Computed values

Within MACE-MPA-0+D3(BJ) (machine-learned potential), Rb₂SBr₄ (I4/mmm) is found to have an atomic volume of 37.5 Å³ per atom. K₄NiPtSe₄ (potassium nickel platinum selenide) (Cm) was studied in DFT (PBEsol), where its average distance from the K site to the atoms in its nearest-neighbour shell equals 3.370 angstrom. CoPt3 (P4/nmm) (on the lattice of CoMn3) was studied in DFT (PBEsol), where its total magnetic moment per atom equals 0.24 Bohr magnetons per atom. In the lab, unstrained Co0.25Pt0.75 (Pm-3m) shows a saturation moment per atom of 0.7 μB. TiTa2NiAl8 (Fmmm) (Fmmm order with 80% unlike pairs) was studied in GAM, where its theoretical VBM–CBM gap equals 0.00 eV.